Calculated properties

compound	symmetry	system	experiment	functional	remark	result
rhombohedral bismuth telluride	R-3m, rhombohedral	-	formation enthalpy = -77.4 kJ/mol, or -0.1604 eV/atom (298 K)	PET-OMATPES (a learned potential that was trained on r²SCAN), at its own relaxed structure and not DFT's	-	formation energy -0.3 eV/atom
rock-salt NaF	Fm-3m	-	refractive index = 1.33 (visible light)	BLYP	of the electrons alone, at long wavelengths	refractive index n 1.36; n_max − n_min 0.000
orthorhombic RhCeAs	Pnma, orthorhombic	-	bulk modulus = 70 GPa (250 K, synchrotron powder XRD in a diamond anvil cell to 2.5 GPa)	LDA, Reuss's bound, as under hydrostatic pressure	-	bulk modulus K 81 GPa
α-Bi2O5Se	Aem2, orthorhombic	-	-	DFT-LDA	-	ε∞ 5.40
omeiite (OsAs2)	Pnnm, orthorhombic	-	a = 5.406, b = 6.175, c = 2.994 Å (298 K, diffraction, on the paper's own axes)	DFT (PBE)	-	unit cell dimension a 5.472 angstrom; lattice constant b 6.251 angstrom; c 3.050 angstrom
tetragonal Ag2KPS4	I-42m, tetragonal	on the r2SCAN structure	-	mTASK	-	calculated minimum direct energy gap 2.96 eV
trigonal magnesium antimonide (Mg3Sb2)	P-3m1, trigonal	on the r2SCAN+rVV10 structure	-	G0W0@r²SCAN, plus r²SCAN's shift by spin-orbit coupling	-	calculated minimum direct energy gap 1.99 eV
monoclinic gallium telluride	C2/m, monoclinic	-	Debye temperature = 158 K (monoclinic)	vdW-DF3-opt2	-	compressional wave velocity vp 2.88 km s⁻¹; shear sound velocity 1.68 km s⁻¹; Debye temperature 169 K
Cs3As	P63cm	-	a = 10.783, c = 11.147 Å (293 K, diffraction)	r2SCAN meta-GGA	-	unit cell dimension a 10.892 angstrom; c 11.290 angstrom
orthorhombic barium zinc fluoride (BaZnF4)	Cmc21, orthorhombic	-	-	r2SCAN meta-GGA	-	bulk modulus K 62 GPa
AlB2-type VB2	P6/mmm	-	a = 3.006, c = 3.056 Å	revPBE	-	unit cell dimension a 3.008 angstrom; c 3.041 angstrom
MgO	Fm-3m	-	a = 4.2 Å (periclase, fully sintered)	LAK	-	unit cell dimension a 4.202 angstrom